Simulation summary

## GeBi4Se7 [P-3m1], Sn substituting for Bi (site 2 of 2), 1 in 12
HSE06 results
remark: doubtful
calculated widest gap near the Fermi level: 0.321 eV

## PbO (lead(II) oxide) [P4/nmm], Ta substitutional on Pb, x_Ta = 5%
rVV10 results
calculated widest gap near the Fermi level: 1.140 eV
calculated gap between filled and empty levels: 0.000 eV
experiment: undoped PbO (tetragonal alpha-PbO, P4/nmm): band gap 1.9 eV (optical measurement)

## double perovskite Ba₂InSbO₆, Ge substitutional on In, 1-in-4 replacement
HSE06 results
calculated widest gap near the Fermi level: 1.691 eV
calculated gap between filled and empty levels: 0.000 eV

## WO₂Cl₂ (tungsten dichloride dioxide), S substitutional on Cl in a sheet, x_S = 25%
HSE06 results
remark: doubtful
calculated widest gap near the Fermi level: 1.315 eV